Task: estimate the r2SCAN meta-GGA result for LaScHfO5 (Pnma).
Answer: average volume per atom 12.7 Å³ per atom

Task: estimate the r2SCAN+U result for RuV2O6 (P-1).
Answer: E_form -2.07 eV atom⁻¹

Q: What does r2SCAN meta-GGA give for the (100) surface of LiLa3HfTiO9 (P21/c)?
A: The surface energy γ is 1.26 J/m2.

Q: What does r2SCAN meta-GGA give for ReFeNi2 (Pmmn) (remark: the magnetic order is undecided)?
A: The maximum atomic magnetic moment μ_max is 3.01 μB, the saturation magnetisation μ_0M_s is 0.94 T, the absolute spin polarisation at the Fermi level is 44 % and the energy change from FM to the most stable non-FM ordering is 2 meV per magnetic atom.

Q: What does r2SCAN+U give for CuO (P6_222)?
A: The average volume per atom is 9.8 Å³ per atom.
In experiments on CuO (C2/c), the volume is 10.13 Å³/atom (diffraction).

Task: estimate the r2SCAN meta-GGA result for PtGaAl (Cmce).
Answer: E_form -0.77 eV atom⁻¹

Task: estimate the derived from diffusion Monte Carlo on cohesion (with LDA's fixed nodes) and from the RPA on formation and cohesion (on r2SCAN's orbitals) result for CaTe (P6_3/mmc).
Answer: RPA underbinding in the cohesive energy 0.34 eV atom⁻¹

Task: estimate the r2SCAN meta-GGA result for Ba3La2Sb4 (P2_1/m).
Answer: average volume per atom 38.4 Å³ per atom

Q: What does r2SCAN meta-GGA give for TiO2 (I-42d)?
A: The E_form is -3.17 eV atom⁻¹.
When TiO2 (rutile, P42/mnm) is measured, the formation enthalpy is -944 kJ/mol (298 K).

Q: What does r2SCAN meta-GGA give for Co2Pd14S7 (Fmm2)?
A: The E_form is -0.30 eV atom⁻¹.

Task: estimate the r2SCAN meta-GGA result for the CsCN (11-20) surface (R3m).
Answer: ionization energy 5.99 eV

Q: What does the RPA on the volume (on r2SCAN's orbitals) give for MgSO3·5H2O (P1)?
A: The V_RPA is 8.94 Å³ per atom.